First-principles data

According to GGA-PBEsol, InGa2N2Sb in Imm2 has a formation energy from the elements of -0.1 eV per atom.
According to rVV10, CaSn2ZnSe4 in P4mm (under 2 GPa) has an electronic DOS in a window of about ±0.2 eV centered on the Fermi energy of 0.249 states/eV per atom.
According to rSCAN, Ru5Si3 in Pbam has an electronic DOS in a window of about ±0.4 eV centered on the Fermi energy of 0.658 states/eV per atom.
According to rev-vdW-DF2, TaMoSTe3 in P3m1 has an a-axis lattice constant of 3.510 angstrom, a c-axis length of 13.63 angstrom, a theoretical density of 7.900 g/cm³, an average nearest-neighbour interatomic distance of 2.659 angstrom, a shortest S nearest-neighbour distance of 2.481 angstrom and a first-shell S bond distance (max.) of 2.481 angstrom.
At the GGA-PBE level, Sr2NbSnO6 in C2/m shows a mean Nb-site bond distance (CN = 6) of 2.014 angstrom.
According to GGA-PBE, Ni5Li4Ga in P4/m has a calculated energy band gap of 0.0 eV.
At the PET-OMAD-S (machine-learned potential) level, GeSi5C5Sn in R3 shows a mean atomic volume of 13 Å^3/atom.
At the PBE+D3(BJ) level, NbPtS4 in C2/m (under 3 GPa) shows a calculated E_g^dir of 0.862 eV.
At the MACE-MPA-0 (machine-learned potential) level, a sheet of MoReS4 (-0.5% uniaxial strain along a shortest lattice vector) shows a softest optical mode frequency at q = 0 (negative if unstable) of 122.7 cm-1.
At the SevenNet-0 (machine-learned potential) level, InAlAsP in Pm shows a softest optical mode frequency at q = 0 (negative if unstable) of 59.94 cm-1.
According to GW (G₀W₀@PBE), zinc-blende SiGe ((110) plane strained biaxially by +2.4%) has a calculated E_g^dir of 1.478 eV.
According to GGA-PBEsol, Lu2CoIn3 in P6_3/mmc (+1.2% uniaxial strain parallel to [0001]) has a mean atomic volume of 21 Å^3/atom.
According to SevenNet-0 (machine-learned potential), YLuO3 in R32 ((11-20) plane strained biaxially by +2%) has a mean atomic volume of 15 Å^3/atom.
As measured, YNbO4 (C2/c) has a band gap of 4.1 eV (powder, absorption edge and luminescence excitation). According to r²SCAN, yttrium niobate (YNbO4) in P-4m2 has a calculated energy band gap of 2.1 eV.
According to GGA-PBEsol, Ge2Bi2Te5 in Cm (+2% equibiaxial strain in (010), other strain components zero) has a hole effective mass m_h* harmonically averaged over directions of 0.224 m₀, a strain energy per atom of 5.380 meV per atom and a mean in-plane stress σ_∥ (positive = tensile) of 1.344 GPa.
According to rSCAN, a sheet of MoSSe has a hole effective mass m_h* harmonically averaged over directions of 3.695 m₀.
At the GGA-PBEsol level, EuAu3 in Fm-3m shows an a-axis lattice constant of 6.879 angstrom, a theoretical density of 15.16 g/cm³ and an average nearest-neighbour interatomic distance of 2.979 angstrom.
According to MACE-MPA-0+D3(BJ) (machine-learned potential), La2Ag2Ge3O10 in I4/mmm has a softest optical mode frequency at q = 0 (negative if unstable) of 31.85 cm-1.
According to CHGNet 0.3.0 (machine-learned potential), InGa2N3 in I-4m2 ((001) plane strained biaxially by +1%) (remark: without LO-TO splitting) has a highest phonon wavenumber at q = 0 (without LO–TO splitting) of 551 cm-1.
At the GGA-PBE level, Ga3Al2As4Sb in R3m (remark: doubtful) shows a Hill-averaged shear modulus G_H of 29.08 GPa, a modulus of elasticity (Hill average) of 74.94 GPa, a C11 of 99.72 GPa, a C12 of 49.27 GPa, a C13 of 27.71 GPa and a C33 of 122.8 GPa.
As measured, AlN (F-43m) has a static permittivity of 8.07 (film, from the ellipsometric dielectric function). According to LDA, zinc-blende aluminum nitride has a static dielectric constant ε_0 of 8.
According to GGA-PBE, InBAs2 in R3m has a formation energy from the elements of 0.3 eV per atom.
At the r²SCAN level, YAlS3 in Pm-3m (at 2.5 GPa) shows an a-axis lattice constant of 4.565 angstrom, a theoretical density of 3.701 g/cm³, an average nearest-neighbour interatomic distance of 2.472 angstrom and a d_min(Al–any atom) of 2.283 angstrom.
At the GGA-PBE level, ZrSe in P6_3/mmc (remark: without LO-TO splitting) shows a highest phonon wavenumber at q = 0 (without LO–TO splitting) of 213 cm-1.